First-principles data

PBE run on Li4WO4 in I4/m finished: mean atomic volume = 10.6 Å³ per atom
PBE run on Fe5Si6V5 in Amm2 finished: mean atomic volume = 12.0 Å³ per atom
PBE0@PBE run on F2KNa in R-3m finished: computed minimum direct band gap = 9.160 eV
LDA run on Ge3Sn in P-3m1, -1.6% (0001) biaxial strain finished: lowest optical-branch frequency at the BZ center (negative for an imaginary mode) = 39.86 cm⁻¹
vdW-DF-cx run on K2PNO6 in Pm finished: computed minimum direct band gap = 3.121 eV
PET-MAD-S 1.6 (machine-learned potential) run on AlAs3In4N2 in C2 (remark: without LO-TO splitting) finished: top zone-centre optical mode = 604 cm⁻¹
r2SCAN run on Fe2Pd3Pt2 in I4/mmm (remark: doubtful: it includes the strain energy of another functional's geometry) finished: formation energy = -0.14 eV per atom
LDA run on AlSiGeTaO8 in I-4m2 finished: mean atomic volume = 9.9 Å³ per atom
rSCAN run on AuCuPb4Sn4 in C2 finished: computed bandgap = 0.00 eV
HSE06@PBE run on Al2AsP in R3m, pressurized to 2 GPa finished: computed bandgap = 2.05 eV
PBEsol run on AlInO2 in P63/mmc finished: lowest optical-branch frequency at the BZ center (negative for an imaginary mode) = 46.63 cm⁻¹
PBE run on TiO2 in P3121, on the lattice of GeO2 finished: computed minimum direct band gap = 3.666 eV; vs experimental value: unstrained TiO2 (anatase, I41/amd): smallest direct gap = 3.98 eV (experiment quoted from earlier work)
SevenNet-0 (machine-learned potential) run on GaInTe2, freestanding sheet finished: average in-plane Young's modulus Y2D = 34.68 N/m
MACE-MPA-0 (machine-learned potential) run on FePt in Pm-3m (remark: not the ground state) finished: mean atomic volume = 14.5 Å³ per atom; vs experimental value: FePt (P4/mmm): volume = 13.70 Å³/atom (diffraction)
PBE run on MnTe in P63/mmc (remark: doubtful) finished: DOS within ~0.2 eV of EF = 0.354 states/eV per atom
PBEsol run on BaO6PbSnTi in P4/nmm finished: formation energy = -2.42 eV per atom
PET-OMat-S (machine-learned potential) run on GeS8V4 in F-43m finished: mean atomic volume = 17.5 Å³ per atom
rev-vdW-DF2 run on GeSSeZn in P-6m2 finished: conduction-band effective mass = 0.18 m_0
MACE-MPA-0 (machine-learned potential) run on Co2MnPd in P21/m finished: Voigt–Reuss–Hill shear modulus = 54.30 GPa, E_Hill = 142.0 GPa, Poisson's ratio (Voigt–Reuss–Hill average) = 0.307, longitudinal wave velocity of the polycrystalline aggregate = 4.635 km s⁻¹, vt (polycrystal) = 2.444 km s⁻¹, elastic-constant Debye temperature TD = 348.2 K
r2SCAN run on Ba3Sn2O7 in I4/mmm finished: bulk modulus = 125 GPa
r2SCAN+D3(BJ) run on Cd5Se4Te in Imm2 finished: computed bandgap = 0.86 eV; vs experimental value: CdSe0.8Te0.2 (alloy, P63mc): band gap = 1.56 eV (film, optical absorption)
PET-OMat-S (machine-learned potential) run on Mn in Im-3m (remark: not the ground state) finished: mean atomic volume = 11.3 Å³ per atom; vs experimental value: Mn (I-43m): volume = 12.20 Å³/atom (diffraction)
PBE run on O3PbSb in Pm-3m finished: unit-cell parameter a = 4.224 Å, ρ = 8.305 g/cm^3, mean NN distance = 2.287 Å
PBE+U run on GeO4Ti in F-43m finished: conduction-band effective mass = 1.91 m_0
PBE run on beta-tin Si in I41/amd, -1.2% uniaxial strain along [110] finished: computed bandgap = 0.00 eV; vs experimental value: unstrained Si (cubic, Fd-3m): band gap = 1.12 eV (298 K)
MACE-MPA-0 (machine-learned potential) run on HfNi2Sn2Zr in R3m, +1.5% (11-20) biaxial strain finished: mean atomic volume = 19.5 Å³ per atom
r2SCAN run on CHf2NZr in R3m, -1.5% (0001) biaxial strain finished: DOS within ~0.2 eV of EF = 0.675 states/eV per atom, energy relative to the unstrained structure = 8.789 meV/atom, mean biaxial stress (tension positive) = -6.274 GPa
SevenNet-l3i5 (machine-learned potential) run on TlBiSe2 in R-3m, +1% biaxial strain in the (0001) plane (remark: without LO-TO splitting) finished: top zone-centre optical mode = 136 cm⁻¹
PBEsol run on CuAu-ordered CuInSe2 finished: unit-cell parameter a = 4.102 Å, c-axis length = 5.740 Å, ρ = 5.783 g/cm^3, mean NN distance = 2.453 Å, minimum first-shell distance around In = 2.617 Å, maximum first-shell bond length around indium = 2.617 Å; vs experimental value: CuInSe2 (chalcopyrite, I-42d): density = 5.77 g/cm³
GW (G₀W₀@PBE) run on cubic perovskite Br3CsSn finished: computed minimum direct band gap = 1.095 eV
PBE run on HfN5Ti2Zr2 in C2/m, biaxially strained by +2% in the (001) plane, cell otherwise fixed finished: DOS within ~0.2 eV of EF = 0.426 states/eV per atom, energy relative to the unstrained structure = 15.91 meV/atom, mean biaxial stress (tension positive) = 11.08 GPa
r2SCAN+rVV10 run on Sb3AsSe3 in R3m, -1.2% uniaxial strain along [1-100] (remark: doubtful) finished: hole effective mass mh* harmonically averaged over directions = 0.871 m_0